Simulation summary

1. Ge2 Pb1 Sn1 Te5 (P3m1), -1% biaxial strain in the (0001) plane: rev-vdW-DF2 volume 30.0 Å³/atom
2. C2 V1 Zr1 (R-3m): PET-OMat-S (machine-learned potential) volume 10.9 Å³/atom
3. Bi4 S3 Te3 (R3m): PBE+D3(BJ) volume 29.2 Å³/atom
4. TaNbC2 (R-3m), -3% biaxial strain in the (0001) plane: r2SCAN+D3(BJ) volume 10.6 Å³/atom
5. beta-GaSe (P63/mmc), started as P63/mmc: DFT (LDA) volume 23.9 Å³/atom [experiment: volume = 24.13 Å³/atom (diffraction)]
6. anatase TiO2 (I41/amd), +1.2% uniaxial strain along [001]: GFN1-xTB (tight binding) volume 10.2 Å³/atom [experiment: unstrained TiO2 (I41/amd): volume = 11.36 Å³/atom (diffraction)]
7. cubic perovskite BaTiO3, started as Pm-3m: DFT-PBEsol volume 12.5 Å³/atom [experiment: volume = 12.86 Å³/atom (diffraction)]
8. Ca1 O6 Sr1 Ti2 (P4/mmm): DFT-PBEsol volume 11.6 Å³/atom
9. Nb1 Rh2 (P6422), at 4.5 GPa: DFT-PBE volume 15.2 Å³/atom
10. Co1 Fe1 (Pmm2): MACE-MPA-0 (machine-learned potential) volume 11.6 Å³/atom [experiment: Co1 Fe1 (Pm-3m): volume = 11.66 Å³/atom (diffraction)]
11. Nb1 O6 Zr2 (Immm), -1.6% biaxial strain in the (001) plane: LAK volume 11.0 Å³/atom
12. MgCu3O4 (P-43m), at 4 GPa: vdW-DF-cx (remark: doubtful) volume 11.1 Å³/atom